SevenNet-l3i5 (machine-learned potential) run on MgY6Ag (space group P-6m2) (remark: without LO-TO splitting) finished: maximum zone-center phonon frequency (no LO-TO splitting) = 151 cm-1
PET-OMat-S (machine-learned potential) run on K2TiMoO6 (space group P4/mmm) (remark: without LO-TO splitting) finished: maximum zone-center phonon frequency (no LO-TO splitting) = 714 cm-1
DFT-PBE run on wurtzite zinc sulfide, (0001) biaxial strain, ε = -1.2% (remark: without LO-TO splitting) finished: maximum zone-center phonon frequency (no LO-TO splitting) = 326 cm-1 [measured: unstrained ZnS (F-43m): highest zone-centre phonon = 278 cm⁻¹ (at 16 K, by Raman scattering)]
MACE-MPA-0 (machine-learned potential) run on LiPbGe (space group P63/mmc) (remark: without LO-TO splitting) finished: maximum zone-center phonon frequency (no LO-TO splitting) = 247 cm-1
revPBE run on B2 PdAl, at a pressure of 5 GPa (remark: without LO-TO splitting) finished: maximum zone-center phonon frequency (no LO-TO splitting) = 239 cm-1
DFT-r2SCAN run on NiSi (nickel monosilicide) (space group Pmmn), uniaxially strained by -1.2% along [010] (remark: without LO-TO splitting) finished: maximum zone-center phonon frequency (no LO-TO splitting) = 422 cm-1 [measured: NiSi (Pnma): highest zone-centre phonon = 398 cm⁻¹ (film, Raman scattering at room temperature)]
DFT (LDA) run on ZrSiO4 (zirconium silicate) (space group I41md) (remark: without LO-TO splitting) finished: maximum zone-center phonon frequency (no LO-TO splitting) = 899 cm-1 [measured: ZrSiO4 (zircon, tetragonal, I41/amd): highest zone-centre phonon = 1008 cm⁻¹ (Raman spectroscopy)]
DFT-PBEsol run on GeSe (germanium selenide), two-dimensional (2D) nanosheet, ε_biax = +1% in plane (remark: without LO-TO splitting) finished: maximum zone-center phonon frequency (no LO-TO splitting) = 241 cm-1
revPBE run on zinc-blende beryllium selenide (space group F-43m) (remark: doubtful; without LO-TO splitting) finished: maximum zone-center phonon frequency (no LO-TO splitting) = 837 cm-1 [measured: BeSe (F-43m): highest zone-centre phonon = 501 cm⁻¹ (film, Raman scattering)]
DFT-PBEsol run on zircon-type scandium phosphate (remark: without LO-TO splitting) finished: maximum zone-center phonon frequency (no LO-TO splitting) = 1055 cm-1
vdW-DF-C09 run on Zn2AsI (space group R3m) (remark: without LO-TO splitting) finished: maximum zone-center phonon frequency (no LO-TO splitting) = 270 cm-1
GFN1-xTB (tight binding) run on MoSe2 (molybdenum diselenide), two-dimensional (2D) nanosheet, in-plane uniaxial ε = -2.4%, ⊥ shortest lattice translation (remark: without LO-TO splitting) finished: maximum zone-center phonon frequency (no LO-TO splitting) = 306 cm-1
DFT-PBEsol run on α-magnesium antimonide (remark: without LO-TO splitting) finished: maximum zone-center phonon frequency (no LO-TO splitting) = 246 cm-1
DFT-PBEsol run on ReO3-type aluminum fluoride, uniaxially strained by +3% along [001] (remark: without LO-TO splitting) finished: maximum zone-center phonon frequency (no LO-TO splitting) = 671 cm-1
DFT-PBE run on SnSiGe2 (space group R3m) (remark: without LO-TO splitting) finished: maximum zone-center phonon frequency (no LO-TO splitting) = 367 cm-1
SevenNet-0 (machine-learned potential) run on TiNiTl (space group P-62m) (remark: doubtful: it relaxed to a cell whose proportions differ from the given one's by over 8%; without LO-TO splitting) finished: maximum zone-center phonon frequency (no LO-TO splitting) = 210 cm-1